Computed values

[WC] B19 MoIr [Pmma], (100) surface, 13.4 Å film: E_vac − E_F = 4.87 eV
[r2SCAN meta-GGA] 6H-SiC [P63mc, no. 186], neutral C vacancy (site 2 of 3), carbon-rich, 48 atoms/cell (remark: doubtful: it includes the strain energy of another functional's geometry): formation energy E_f = 4.81 eV
[HSE06 hybrid DFT] Al2SeS, 2D form: calculated widest gap in the density of states around E_F = 2.844 eV, calculated ε(lowest unoccupied) − ε(highest occupied) = 2.844 eV
[DFT (PBE)] Li, thin film exposing the (0001) face, with a thickness of about 10 Å: E_vac − E_F = 3.55 eV
[HSE06@PBE] wurtzite CdTe: calculated E_g = 1.29 eV [observed: CdTe (P63mc): band gap = 1.47 eV (film, UV-Vis absorption)]
[DFT (PBEsol)] 1T-TiSSe [P3m1], sheet, 2 layers (remark: doubtful: it includes the strain energy of another functional's geometry): cleavage energy E_cl = 0.10 J/m²
[DFT (PBEsol)] Ti2CN [R-3m, no. 166], (11-20) slab, d_slab = 7.5 Å: density of states N(E) averaged over approximately E_F ± 0.2 eV = 0.338 states/eV per atom
[DFT-LDA] wurtzite ZnTe [P63mc, no. 186], (11-20) slab, d_slab = 10.7 Å (remark: doubtful: it includes the strain energy of another functional's geometry): surface energy γ = 0.39 J/m² [observed: ZnTe (F-43m): surface energy = 0.56 J/m² ((110) face, fracture energy, fracture experiments)]
[DFT (PBEsol)] Cr2Tl [I4/mmm]: unit-cell edge length a = 3.033 Å, lattice parameter c = 9.548 Å, volumetric mass density = 11.66 g/cm^3, mean nearest-neighbour distance = 2.537 Å, separation of the closest pair of atoms = 2.383 Å
[r2SCAN+D3(BJ)] W3S4Se2 [Cm, no. 8]: direction-averaged hole mass m_h (harmonic mean) = 0.698 m_0
[SevenNet-0 (machine-learned potential)] Ca3MgTe8 [R-3, no. 148]: B_0 = 33 GPa
[PET-OMat-S (machine-learned potential)] Cd2InVAs4 [I-4, no. 82], Tl substituting for Cd (site 2 of 2), 1 out of 8: substitution energy E_sub = 0.20 eV
[r2SCAN meta-GGA] GeBi2Te4 [R3m]: calculated widest gap in the density of states around E_F = 0.433 eV, calculated ε(lowest unoccupied) − ε(highest occupied) = 0.433 eV [observed: GeBi2Te4 (R-3m): band gap = 0.2 eV (0 K)]
[MACE-MPA-0 (machine-learned potential)] CsRbSe3 [Cmc21, no. 36]: cell volume per atom = 39.0 Å3/atom
[DFT (PBE)] In2PAs [R-3m] (remark: doubtful: it includes the strain energy of another functional's geometry): E_f = 0.00 eV/atom
[PET-OMat-S (machine-learned potential)] Ga2Al2BiAs3 [Fmm2]: E_f = -0.25 eV/atom
[DFT (PBEsol)] ZnS [R3m, no. 160], Ag substituting for Zn (site 3 of 4), 1 out of 16: substitution energy E_sub = 2.28 eV
[DFT (PBEsol)] Ir: unit-cell edge length a = 3.833 Å [observed: a = 3.84 Å (fcc, 298 K)]
[r2SCAN meta-GGA] CuSnO2 [P4mm, no. 99], Ga substituting for Cu, with 25% gallium: density of states N(E) averaged over approximately E_F ± 0.4 eV = 0.170 states/eV per atom
[DFT (PBE)] KAlGeO4 [P31c], Si substituting for Al, 25% Si (remark: doubtful: the moment doesn't fit the electron count, so bands are partly filled on this k-mesh): total magnetization of the cell = 0.875 Bohr magnetons, maximum site-projected spin moment = 0.339 Bohr magnetons
[PBE+D3] orthorhombic tridymite (SiO2) [C2221, no. 20], (110) slab, d_slab = 4.4 Å (remark: doubtful: it includes the strain energy of another functional's geometry): surface energy γ = 0.69 J/m² [observed: SiO2 (phase not stated): mean surface energy = 0.3 J/m²]
[DFT (PBEsol)] Cd2STe [P3m1, no. 156], Mn substituting for Cd (next to 3 S and 1 Te), 1 in every 18, with +3% equibiaxial strain parallel to (0001) in the ordered crystal's frame: total magnetization of the cell = 5 Bohr magnetons, maximum site-projected spin moment = 4.153 Bohr magnetons
[r2SCAN meta-GGA] Hg4Te3Se [P-43m, no. 215], Sb substituting for Te, with 16.7% antimony: unit-cell edge length a = 6.468 Å, doped-site bond distance d_avg, averaged over the 4 nearest neighbours = 2.729 Å, relative change in volume per atom = -0.750 %
[DFT (PBEsol)] PtPb4 [Ccce, no. 68], (001) slab, d_slab = 13.3 Å (remark: doubtful): density of states N(E) averaged over approximately E_F ± 0.2 eV = 0.515 states/eV per atom